How well do first-principles methods describe La2TeO6 (P212121)?

Band gap. Calculations give 3.12 eV with GGA-PBEsol, 5.01 eV with HSE and 3.88 eV with r²SCAN. Experiment gives 4.3 eV (optical gap, roughly, at an unstated temperature, from a diffuse-reflectance Tauc plot, on a powder).